Calculated properties

Zn5S2Se3 (space group Imm2), +2.4% strain along the [010] axis, no transverse cell relaxation | DFT-PBEsol | static relative permittivity 10
BiGaO2S (space group P4mm) | DFT-PBEsol | static relative permittivity 27
YAgSSe (space group Cmm2), +0.75% axial strain in the [010] direction | DFT-PBEsol (remark: doubtful) | static relative permittivity 19
La3CuO6 (space group P2/m) | DFT (r2SCAN) | static relative permittivity 18
Mg3Zn4O7 (space group R3m), (0001)-plane biaxial strain: +2% | DFT-PBEsol (remark: doubtful) | static relative permittivity 9
PbLa2SnO6 (space group R3) | DFT (r2SCAN) | static relative permittivity 22
K3RbBeAs2 (space group R3m) | DFT (r2SCAN) | static relative permittivity 8
CdSiN2 (space group I-42d), at a pressure of 10 GPa | DFT (r2SCAN) | static relative permittivity 10
SiO2 (space group I-4) | r2SCAN+D3(BJ) | static relative permittivity 4; vs lab value: SiO2 (amorphous, silica glass): static permittivity = 3.8 (298 K)
Ga2O3 (space group R-3) | DFT (r2SCAN) | static relative permittivity 14; vs lab value: Ga2O3 (β, monoclinic, C2/m): static permittivity = 10
SrSnF6 (space group P312), +5.4% shear strain between [11-20] and [1-100] | r2SCAN+D3(BJ)-ATM | static relative permittivity 6
KTe (space group Pbam), (001)-plane biaxial strain: -0.8% | DFT (r2SCAN) (remark: doubtful) | static relative permittivity 12
Zn4VPN6 (space group Cm) | DFT-PBEsol | static relative permittivity 14
K3RbGe2As4 (space group Cm) | DFT (r2SCAN) (remark: doubtful) | static relative permittivity 11
3R-CuAlO2, -0.8% axial strain in the [11-20] direction | DFT (r2SCAN) | static relative permittivity 9; vs lab value: unstrained CuAlO2 (R-3m): static permittivity = 5.5 (single crystal, along c, polarized infrared reflectance)
NaAgGa2S2Te2 (space group C2), in the NaAgAl2S2Te2 lattice | DFT (r2SCAN) | static relative permittivity 10